Relaxed structures from a DFT study of K on Si's site in ZrSiO4 (I41/amd)

They can include metastable forms and reference structures, such as a clean host or a free molecule. Learned potentials proposed many of the starting structures, and made any amorphous part.

A periodic cell (KO64Si15Zr16, atomic moments summing to 0.9 μB), relaxed in r2SCAN with forces of up to 0.18 eV/Å left:
96
Lattice="6.6226 -6.6226 5.988 6.6226 6.6226 5.988 -6.6226 -6.6226 5.988" pbc="T T T"
O 1.234 -1.677 2.684
O -1.233 -1.507 2.672
O 1.369 0.898 3.021
Si 0.001 -1.574 3.73
Zr 3.298 1.653 3.72
O 3.313 -2.885 4.159
O 3.34 -0.442 4.155
O -0.024 -2.8 4.803
O -0.053 -0.313 4.793
Zr -0.02 -4.936 5.18
Si 3.302 -1.659 5.225
O -4.473 -4.965 5.635
O 4.477 -5.006 5.707
O -2.072 -4.903 5.65
O 2.034 -4.94 5.657
O 2.08 1.606 5.734
O 4.492 1.652 5.663
O 4.495 -1.666 6.321
O 2.063 -1.634 6.281
Si -3.29 -4.979 6.728
Si 3.234 -4.965 6.725
Zr 6.615 -1.774 6.703
Zr -0.024 -1.651 6.726
Zr 6.633 5.03 6.665
Si 3.319 1.644 6.771
O 6.761 -6.293 6.959
O 6.607 -3.684 7.016
O -0.051 -6.156 7.134
O -0.04 -3.729 7.136
O 6.584 0.427 7.174
O 6.576 2.877 7.163
O -3.159 -6.232 7.734
O 3.223 -6.16 7.842
O -3.36 -3.777 7.82
O 3.281 -3.777 7.846
O 3.332 0.433 7.836
O 3.312 2.88 7.812
Zr -3.316 -8.288 8.206
Zr 3.305 -8.289 8.213
Si -0.128 -4.944 8.195
Zr 3.309 -1.639 8.22
Si 6.616 1.655 8.222
O -1.219 -8.245 8.624
O 1.219 -8.193 8.628
K 5.571 -5.176 8.588
O -1.239 -1.712 8.611
O 1.21 -1.708 8.621
O 5.371 -1.733 8.69
O 7.838 -1.68 8.691
O 1.075 -4.956 9.299
O -1.301 -4.938 9.294
O 5.404 1.675 9.311
O 7.849 1.672 9.282
O 7.714 -4.507 9.535
Si -0.004 -8.232 9.705
Si -0.022 -1.696 9.691
Si 6.603 -1.675 9.739
Zr 9.944 1.652 9.722
Zr 2.973 -4.955 9.751
Zr 3.309 1.662 9.755
O 3.309 -9.454 10.123
O 3.287 -2.908 10.142
O 9.911 -0.433 10.133
O 3.298 -7.005 10.158
O 9.956 -2.877 10.16
O 3.319 -0.458 10.151
O 0.018 -9.474 10.716
O -0.033 -0.456 10.698
O -0.025 -7.015 10.772
O -0.016 -2.915 10.764
O 6.609 -0.43 10.79
O 6.544 -2.88 10.86
Si 3.305 -8.251 11.213
Si 3.317 -1.679 11.217
Si 9.922 -1.649 11.213
Zr -0.092 -4.975 11.298
Zr 0.024 -11.579 11.381
O 4.517 -4.953 11.524
Zr 6.66 -4.903 11.499
O 2.05 -4.961 11.669
O 2.099 -8.259 12.292
O 4.528 -8.269 12.276
O 2.109 -1.709 12.287
O 4.544 -1.695 12.272
O 8.689 -1.664 12.276
O 11.12 -1.629 12.305
Si 3.337 -4.97 12.683
Zr 6.602 -1.6 12.726
O 6.589 -6.167 13.24
O 6.624 -3.736 13.256
O 3.356 -6.191 13.749
O 3.369 -3.759 13.759
Zr 3.28 -8.283 14.209
Si 6.616 -4.962 14.351
O 7.878 -4.969 15.328
O 5.376 -4.952 15.357
